Ba2BiTaO6 (C2/m) (+1% biaxial strain in the (001) plane, other dimensions held) was studied in optB88-vdW, where its computed band gap equals 2.6 eV. In the lab, Ba2BiTaO6 (R-3) shows a band gap of 3.2 eV (film, 40 nm, optical absorption).